Computed values

According to vdW-DF2, rhombohedral Ca2Zn3O5 [No. 166] has an electron band mass of 0.31 m_0.
At the PBEsol level, tetragonal ordered GeSe0.8Te0.2 [No. 139] shows a V/N of 22.4 Å^3/atom.
At the PBEsol level, tetragonal CuAgHgSnS4 [No. 82] (+2.25% biaxial strain in the (001) plane) (remark: without LO-TO splitting) shows a highest-frequency Γ mode without LO–TO splitting of 320 cm-1.
At the HSE06 level, BaCaZn2Ga2 [P-3m1] shows a formation energy from the elements of -0.40 eV per atom.
At the LDA level, hexagonal gallium(III) sulfide (-2% biaxial strain in the (0001) plane) shows a calculated energy band gap of 1.64 eV. In experiments on unstrained Ga2S3 (Cc), the band gap is 3.2 eV.
At the HSE06+D3 level, tetragonal CaFAt [No. 129] shows a V/N of 26.1 Å^3/atom.
At the vdW-DF-C09 level, monoclinic ordered Mg0.5Cd0.25Zn0.25S [No. 8] shows an electron band mass of 0.20 m_0.
According to PBEsol, BaAuMg2Si [I4mm] has a V/N of 23.8 Å^3/atom.
According to r²SCAN, hexagonal Ti6PdAs2 [No. 189] has a volumetric mass density of 6.185 g/cm3, a mean distance to the closest neighbouring atom of 2.607 Å, an a-axis length of 7.038 Å, a c of 3.401 Å and an average Pd-site bond length (6 nearest neighbors) of 2.514 Å.
According to PBEsol, AgIn4AlTe8 [P-42m] (remark: doubtful) has a hole effective mass (harmonic mean over directions) of 0.189 m_0.
At the r²SCAN level, Tl3VSe3S [R3m] shows a V/N of 29.3 Å^3/atom.
At the TPSS level, face-centered cubic palladium (+1.5% biaxial strain in the (111) plane) shows a V/N of 15.1 Å^3/atom. Experiment gives unstrained Pd (Fm-3m) a volume of 14.75 Å³/atom (diffraction).
At the PBEsol level, trigonal ordered ScIn0.5Ga0.5O3 [No. 164] (-1% uniaxial strain along [0001]) shows a lowest zone-centre optic mode frequency (negative when imaginary) of 68.78 cm-1.
According to HSEsol, L10 NiPt [No. 123] (remark: without LO-TO splitting) has a highest-frequency Γ mode without LO–TO splitting of 237 cm-1.
According to r2SCAN+SOC, tetragonal Li4CuSi [No. 123] has a density of electronic states g(E) within roughly 0.2 eV on either side of the Fermi level of 0.295 states/eV per atom.
According to PET-OMat-S (machine-learned potential), monoclinic zinc metastannate [No. 12] has a lowest zone-centre optic mode frequency (negative when imaginary) of 85.18 cm-1, a Tr(κL)/3 at 300 K of 10.29 W m⁻¹ K⁻¹ and a Tr(κL)/3 at 300 K with zero isotopic mass variance of 10.49 W m⁻¹ K⁻¹.